Relaxed structures from a DFT study of GaP (F-43m) with Ge on 1.56% of the Ga sites (3.9×10²⁰ cm⁻³); periodic array of neutral dopants, at the undoped r2SCAN lattice

They can include metastable forms, forms that only their symmetry keeps from distorting, and reference structures, such as a clean host or a free molecule. Many lattices were held, and may come from another functional.

A doped cell (63 Ga, 1 Ge and 64 P atoms), relaxed in r2SCAN on the undoped crystal's lattice:
128
Lattice="0 10.904 10.904 10.904 0 10.904 10.904 10.904 0" pbc="T T T"
Ge 0 0 0
Ga 5.452 5.452 -0.001
P 1.38 1.38 1.38
P 4.088 4.088 1.363
P 6.815 6.815 1.363
P 9.524 9.524 1.38
Ga 5.452 2.725 2.725
Ga 2.725 5.452 2.725
Ga 8.179 5.452 2.725
Ga 5.452 8.179 2.725
P 4.088 1.363 4.088
P 1.363 4.088 4.088
P 6.815 4.089 4.089
P 4.089 6.815 4.089
P 9.541 6.815 4.088
P 6.815 9.541 4.088
P 12.268 9.54 4.093
P 9.54 12.268 4.093
Ga 5.452 -0.001 5.452
Ga 2.725 2.725 5.452
Ga 8.179 2.725 5.452
Ga -0.001 5.452 5.452
Ga 5.452 5.452 5.452
Ga 10.905 5.452 5.452
Ga 2.725 8.179 5.452
Ga 8.179 8.179 5.452
Ga 5.452 10.905 5.452
Ga 10.904 10.904 5.456
P 6.815 1.363 6.815
P 4.089 4.089 6.815
P 9.541 4.088 6.815
P 1.363 6.815 6.815
P 6.815 6.815 6.815
P 12.267 6.816 6.816
P 4.088 9.541 6.815
P 9.541 9.541 6.815
P 14.992 9.541 6.816
P 6.816 12.267 6.816
P 12.267 12.267 6.815
P 9.541 14.992 6.816
Ga 5.452 2.725 8.179
Ga 2.725 5.452 8.179
Ga 8.179 5.452 8.179
Ga 5.452 8.179 8.179
Ga 10.905 8.178 8.178
Ga 8.178 10.905 8.178
Ga 13.63 10.903 8.178
Ga 10.903 13.63 8.178
P 9.524 1.38 9.524
P 6.815 4.088 9.541
P 12.268 4.093 9.54
P 4.088 6.815 9.541
P 9.541 6.815 9.541
P 14.992 6.816 9.541
P 1.38 9.524 9.524
P 6.815 9.541 9.541
P 12.267 9.541 9.541
P 17.715 9.54 9.54
P 4.093 12.268 9.54
P 9.541 12.267 9.541
P 14.993 12.267 9.541
P 6.816 14.992 9.541
P 12.267 14.993 9.541
P 9.54 17.715 9.54
Ga 5.452 5.452 10.905
Ga 10.904 5.456 10.904
Ga 8.178 8.178 10.905
Ga 13.63 8.178 10.903
Ga 5.456 10.904 10.904
Ga 10.904 10.904 10.904
Ga 16.352 10.904 10.904
Ga 8.178 13.63 10.903
Ga 13.63 13.63 10.905
Ga 19.072 13.639 10.917
Ga 10.904 16.352 10.904
Ga 13.639 19.072 10.917
P 9.54 4.093 12.268
P 6.816 6.816 12.267
P 12.267 6.815 12.267
P 4.093 9.54 12.268
P 9.541 9.541 12.267
P 14.993 9.541 12.267
P 6.815 12.267 12.267
P 12.267 12.267 12.267
P 17.715 12.268 12.268
P 9.541 14.993 12.267
P 14.992 14.992 12.267
P 12.268 17.715 12.268
Ga 10.903 8.178 13.63
Ga 8.178 10.903 13.63
Ga 13.63 10.905 13.63
Ga 19.072 10.917 13.639
Ga 10.905 13.63 13.63
Ga 16.353 13.633 13.633
Ga 21.795 13.639 13.639
Ga 13.633 16.353 13.633
Ga 19.079 16.359 13.633
Ga 10.917 19.072 13.639
Ga 16.359 19.079 13.633
Ga 13.639 21.795 13.639
P 9.541 6.816 14.992
P 6.816 9.541 14.992
P 12.267 9.541 14.993
P 9.541 12.267 14.993
P 14.992 12.267 14.992
P 12.267 14.992 14.992
P 17.719 14.993 14.993
P 14.993 17.719 14.993
Ga 10.904 10.904 16.352
Ga 13.633 13.633 16.353
Ga 19.079 13.633 16.359
Ga 16.356 16.356 16.356
Ga 13.633 19.079 16.359
Ga 19.079 19.079 16.353
P 9.54 9.54 17.715
P 12.268 12.268 17.715
P 14.993 14.993 17.719
P 17.719 17.719 17.719
Ga 13.639 10.917 19.072
Ga 10.917 13.639 19.072
Ga 16.359 13.633 19.079
Ga 13.633 16.359 19.079
Ga 19.079 16.353 19.079
Ga 16.353 19.079 19.079
Ga 21.795 19.072 19.072
Ga 19.072 21.795 19.072
Ga 13.639 13.639 21.795
Ga 19.072 19.072 21.795
